* barium gadolinium palladium silicide BaGdPd₄Si₄ (P4/mmm): DFT (r2SCAN) shear modulus G 42 GPa, elastic modulus (E) 107 GPa
* Ga₄Sb₂O₉ (Pbam): DFT (r2SCAN) shear modulus G 59 GPa, elastic modulus (E) 150 GPa
* Re-Ni compound Re₇Ni₉ (I4/mmm): DFT (r2SCAN) shear modulus G 113 GPa, elastic modulus (E) 301 GPa
* calcium vanadium oxide CaV₄O₁₀ (Pmm2): r2SCAN+U shear modulus G 36 GPa, elastic modulus (E) 90 GPa
* manganese palladium gallium antimonide Mn₂Pd₄GaSb (P4/mmm): DFT (r2SCAN) shear modulus G 27 GPa, elastic modulus (E) 76 GPa
* PmMgIn2 (P4/mmm): r2SCAN+rVV10 shear modulus G 45 GPa, elastic modulus (E) 108 GPa
* iron sulfide Fe₃S (I-4): DFT (r2SCAN) shear modulus G 36 GPa, elastic modulus (E) 99 GPa [measured: shear modulus 46 GPa (tetragonal, magnetic, powder, 300 K, NRIXS with equation of state)]
* chromium tantalum oxide CrTaO₄ (I4₁md): r2SCAN+rVV10 shear modulus G 113 GPa, elastic modulus (E) 294 GPa [measured: CrTaO4 (alloy, P42/mnm): shear modulus 107 GPa, Young's modulus 268 GPa]
* LaSbS3 (P21/c): r2SCAN+rVV10 shear modulus G 17 GPa, elastic modulus (E) 43 GPa
* V₂(SO₄)₃ (R-3): r2SCAN+U shear modulus G 36 GPa, elastic modulus (E) 87 GPa
* lanthanum bismuth titanium oxide LaBi₃Ti₃O₁₂ (Pc): r2SCAN+rVV10 shear modulus G 62 GPa, elastic modulus (E) 155 GPa
* ScHfRuRh (F-43m): DFT (r2SCAN) shear modulus G 84 GPa, elastic modulus (E) 217 GPa
* Sr₂Ga₂TaSbO₁₀ (P2/c): DFT (r2SCAN) shear modulus G 39 GPa, elastic modulus (E) 106 GPa
* Pm-Er compound Pm₃Er (P6₃/mmc): DFT-PBEsol shear modulus G 18 GPa, elastic modulus (E) 47 GPa
* Mg2Sn3O8 (P63mc): r2SCAN+U shear modulus G 63 GPa, elastic modulus (E) 163 GPa
* terbium rhodium silicide Tb₂Rh₆Si (Fm-3m): DFT (r2SCAN) shear modulus G 54 GPa, elastic modulus (E) 147 GPa
* Ca-Pt-Al compound Ca₃Pt₃Al (Cmcm): DFT (r2SCAN) shear modulus G 32 GPa, elastic modulus (E) 84 GPa
* AgZnGaS3 (Cm): DFT (r2SCAN) shear modulus G 26 GPa, elastic modulus (E) 70 GPa
* lithium iron fluoride Li₃FeF₆ (R-3): DFT (r2SCAN) shear modulus G 19 GPa, elastic modulus (E) 51 GPa
* HfTiAl (P-3m1): DFT (r2SCAN) shear modulus G 60 GPa, elastic modulus (E) 153 GPa
* Nd-Rh-Cu compound NdRhCu (Imma): DFT (r2SCAN) shear modulus G 36 GPa, elastic modulus (E) 99 GPa
* thallium iridium chloride Tl₃IrCl₆ (P2₁/c): r2SCAN+rVV10 shear modulus G 7 GPa, elastic modulus (E) 19 GPa
* Na2ZnGeO4 (Pc): r2SCAN+rVV10 shear modulus G 28 GPa, elastic modulus (E) 76 GPa
* CdC₆O₂N₁₀H₈ (P2₁/c): r2SCAN+rVV10 shear modulus G 5 GPa, elastic modulus (E) 13 GPa